Computed values

SrGeO2Se (Cm) was studied in r2SCAN+rVV10, where its volume equals 21.6 Å³ per atom. Ag5Zn2Fe3O10 (C2/m) was studied in r²SCAN, where its volume equals 12.2 Å³ per atom. MnNi3Sb2 (R-3m) was studied in r2SCAN+rVV10, where its volume equals 16.1 Å³ per atom. RbAu (rubidium auride) (I4_1md) was studied in PBE, where its volume equals 44.1 Å³ per atom. Experiment gives RbAu (Pm-3m) a volume of 34.64 Å³/atom (diffraction). CrTc3O6 (P1) was studied in r2SCAN+U, where its volume equals 10.3 Å³ per atom. Within HSE06, ScZn3P3 (P6_3/mmc) is found to have a volume of 18.6 Å³ per atom. ordered Rb0.25K0.75Cl (Im-3m) was studied in r2SCAN+rVV10, where its volume equals 26.9 Å³ per atom. CeAu2In (Fm-3m) was studied in r²SCAN, where its volume equals 22.6 Å³ per atom. In experiments on it, the volume is 22.28 Å³/atom (diffraction).